{"formula": "SrSi2-type barium disilicide", "case": "-1% biaxial strain in the (111) plane", "xc": "HISS", "theoretical direct band gap [eV]": 0.493, "total energy per atom referenced to zero strain [meV per atom]": 2.372, "average of the two in-plane principal stresses (tension taken as positive) [GPa]": -1.545, "experiment": "BaSi2 (Pnma): smallest direct gap = 1.39 eV (film, 500 nm, 295 K, direct absorption edge from photocurrent spectrum)"}
{"formula": "SnZrO4", "sg": "Cmmm", "case": "at 4 GPa", "xc": "optB88-vdW", "theoretical direct band gap [eV]": 2.198}